Simulation summary

ordered WS$_{0.5}$Se$_{1.5}$, two-dimensional (2D) nanosheet / LAK (remark: doubtful) / CBM depth below vacuum 3.27 eV
ordered Zr$_{1.5}$Ti$_{1.5}$InC (space group P-4m2, no. 115) / SevenNet-l3i5 (machine-learned potential) / bulk modulus 139 GPa
Co$_2$PtNi$_2$ (space group R3m, no. 160), +1.2% (0001) biaxial strain / DFT-PBEsol / (0001) out-of-plane strain -0.775 %
Ta2CrC2 (space group R-3m), spins alternating (0001) planes / DFT (LDA) / electronic density of states near the Fermi level (within about 0.4 eV) 0.588 states/eV per atom / maximum local spin moment 1.293 μ_B
SrMgF$_4$ (space group P4/mmm, no. 123) / PET-OMat-S (machine-learned potential) / volume 13.5 Å^3/atom [experimental value: SrMgF4 (P21): volume 13.31 Å³/atom (298 K, diffraction)]
BeCd$_3$Hg$_3$S$_7$ (space group R3m, no. 160) / DFT (LDA) / formation energy -0.49 eV per atom
Ruddlesden-Popper Sr$_2$SnO$_4$ (space group I4/mmm, no. 139) / DFT-PBE (remark: doubtful: it includes the strain energy of another functional's geometry) / formation energy -2.39 eV per atom
Cs$_2$ZnS$_2$ (space group Ibam, no. 72), +3% (001) biaxial strain / DFT (LDA) / volume 30.8 Å^3/atom
CuAu-ordered In$_{0.5}$Ga$_{0.5}$Sb, +1.8% shear deformation between [110] and [001] / DFT-PBEsol / lowest zone-center optical phonon frequency (negative if imaginary) 41.68 cm-1
VSn$_2$S$_6$ (space group P-3m1, no. 164), +2% (0001) biaxial strain, out-of-plane dimension fixed / PBE+D3(BJ) / electronic density of states near the Fermi level (within about 0.2 eV) 0.376 states/eV per atom / near-E$_F$ spin polarization 86.52 % / maximum local spin moment 1.172 μ_B / strain energy per atom 7.962 meV per atom / mean in-plane stress σ$_∥$ (positive = tensile) 2.817 GPa
ordered Hf$_{0.5}$Zr$_{0.5}$O$_2$ (space group P2$_1$/m, no. 11) / PET-OMAD-S (machine-learned potential) / volume 11.0 Å^3/atom
Sc$_2$AlN$_3$ (space group P-3m1, no. 164) / DFT-PBE / G$_{VRH}$ 144.7 GPa / modulus of elasticity (Hill average) 353.6 GPa / elastic stiffness coefficient c$_{11}$ 426.2 GPa / elastic stiffness coefficient c$_{12}$ 119.7 GPa / elastic stiffness coefficient c$_{13}$ 87.38 GPa
SrAl2ZrO6 (space group I-42m), on the lattice of BaAl2ZrO6 / DFT-r2SCAN / average nearest-neighbor distance ⟨d$_{NN}$⟩ 2.014 angstrom / Sr-site bond length averaged over the 12 nearest neighbours 2.702 angstrom
ordered Sc$_{0.5}$In$_{0.5}$N (space group R-3m, no. 166), +1.2% (0001) biaxial strain / DFT-PBE / strain energy per atom 4.191 meV per atom / mean in-plane stress σ$_∥$ (positive = tensile) 4.747 GPa
MgAl$_2$As$_2$ (space group R-3m, no. 166) / PET-MAD-S 1.6 (machine-learned potential) / volume 21.5 Å^3/atom
Fe2PtNi (space group Pmmm) / DFT-PBE / net magnetization 1.60 μB/atom